First-principles data

When tetragonal Er1 Nd5 S8 (I-4) is calculated with r2SCAN+rVV10, the formation enthalpy is -2.35 eV per atom. When Cu16ScIn7O32 (C2) is calculated with r2SCAN+U, the modulus of rigidity (G) is 71 GPa and the modulus of elasticity is 188 GPa. We ran r²SCAN on the (111) surface plane of cubic Cd3 Ir1 La3 (Fd-3m) (remark: on the LaCd side of (111), C next to La, H to Ir and La) and found that its dissociation barrier of adsorbed CH4 (r2SCAN) is 1.08 eV, its ΔE‡_diss from CH4(g) (r²SCAN) is 0.902 eV, its r2SCAN energy of CH4 fragments coadsorbed on neighboring sites is 0.01 eV and its TS energy for CH4 bond scission calculated with the r2SCAN meta-GGA is 0.90 eV. When K2PtTe2 (Immm) is calculated with the study of doping limits (r2SCAN, against HSE06's band edges), the n-type Fermi-level pinning position below the conduction band edge is -0.109 eV and the E_F − E_V at the p-type doping limit is -0.81 eV. We ran r²SCAN on tetragonal Nb1 Pt8 (I4/mmm) and found that its bulk elastic modulus is 270 GPa. We ran HSE on delafossite YCuO2 (R-3m) and found that its calculated E_g^dir is 4.02 eV. We ran r2SCAN (on a learned potential's structures, which DFT didn't relax again where its forces were small, with any size correction from that potential's own relaxations) on SrTiTeO6 (P312) (remark: here with no correction for the supercell's size) and found that its diffusion barrier of interstitial copper along the most favourable path is 0.37 eV. We ran HSEsol on orthorhombic O24 Re1 Sn11 (Pmmm) and found that its density is 7.38 g/cm³ and its E_compound − E_competing phases is 18 meV/atom. We ran r²SCAN on orthorhombic B1 Eu1 N1 (Cmcm) and found that its bulk elastic modulus is 105 GPa. We ran r²SCAN on trigonal Al16 Hf15 Sr1 Ti16 (P-3m1) and found that its modulus of rigidity (G) is 75 GPa and its modulus of elasticity is 181 GPa. When orthorhombic Ni2 Ta1 Te2 (Pnma) is calculated with r2SCAN+rVV10, the average volume per atom is 19.8 Å³/atom. Experiment gives it a volume of 19.68 Å³/atom (diffraction). When the (010) surface plane of monoclinic Sr2ZnWO6 (strontium zinc tungstate) (P2_1/c) is calculated with r²SCAN, the ionisation energy is 6.18 eV. When BaSm5Al3Si9ON20 (P1) is calculated with a fit to the RPA's screening (on r2SCAN's bands), the reciprocal screening length is 1.39 Å⁻¹. We ran r²SCAN on triclinic Au1 Ca7 F48 Nb8 (P-1) (remark: the magnetic order is undecided) and found that its net magnetic moment μ is 0.11 μ_B/atom. When C_i in InP (indium(III) phosphide) is calculated with r2SCAN+rVV10, the binding energy of an extra carbon atom to the host lattice is -4.54 eV, the effective volume of one added carbon atom is 15.6 Å^3 and the M_tot(host cell + one C atom) − M_tot(host cell) is 2 Bohr magnetons. We ran HSE on monoclinic Ag2H3C6O4SCl (P2_1/c) and found that its calculated E_g^dir is 3.11 eV and its calculated E_g (with SOC) is 3.10 eV. When cubic O7 Ti2 Tl2 (Fd-3m) is calculated with r²SCAN, the net magnetic moment μ is 0.00 μ_B/atom. When tetragonal Cu3 Ge1 Se4 (I-42m) is calculated with r2SCAN+rVV10, the {001} Wulff area fraction is 7.5 %. We ran r2SCAN+rVV10 on monoclinic Nb8 Pt1 Se20 (C2/m) and found that its E_exf per unit area is 21.9 meV/Å² and its exfoliation energy excluding the vdW contribution is 4.23 meV/Å². When monoclinic ordered CdSnAs0.5P1.5 (C2) is calculated with HSE, the calculated E_g^dir is 0.91 eV and the calculated E_g (with SOC) is 0.88 eV. We ran r²SCAN on monoclinic Ag1 As3 Ge2 (Cc) and found that its net magnetic moment μ is 0.00 μ_B/atom. We ran the study of adsorption in HSE06+D4 (starting from r2SCAN+rVV10's structures) on the (0001) surface plane of rhombohedral Bi1 Cu1 P2 Se6 (R-3) and found that its ΔE_ads of H (HSE06-D4) is 1.16 eV. We ran r2SCAN+U, scaled to measurement on orthorhombic Be1 O2 Zn1 (Pna2_1) and found that its Mn²⁺ luminescence energy from r2SCAN+U is 2.26 eV. When Ca4Ta2O9 (P-3c1) is calculated with r²SCAN, the modulus of rigidity (G) is 57 GPa and the modulus of elasticity is 148 GPa. When hexagonal Dy2 Mn12 P7 (P-6) is calculated with r2SCAN+rVV10 (remark: 4f levels left out), the calculated energy band gap is 0.00 eV. We ran r²SCAN on tetragonal Ga3 Pt1 Th1 (I4mm) and found that its calculated energy band gap is 0.00 eV. When hexagonal Al4 C1 Ga4 N24 Zr32 (P-6m2) (ISPIN = 1) is calculated with r²SCAN, the density is 6.66 g/cm³, the atomization energy per atom is 6.63 eV per atom and the N(E_F) is 0.224 per eV per atom. We ran r²SCAN on cubic Ni1 Os2 U1 (Fm-3m) and found that its net magnetic moment μ is 0.00 μ_B/atom. When tetragonal SrTaO2N (strontium tantalum oxynitride) (P4/mmm) is calculated with r2SCAN+rVV10, the bulk elastic modulus is 216 GPa. We ran GGA-PBEsol on Cu72AgSi23 (P-6m2) and found that its average volume per atom is 11.6 Å³/atom. We ran r2SCAN+D4 on rhombohedral Br2 Ho2 Si1 (R-3m) and found that its formation enthalpy is -1.59 eV per atom. When triclinic Cs3 Cu4 O32 Ra1 S8 (P1) is calculated with r2SCAN+U, the formation enthalpy is -1.59 eV per atom.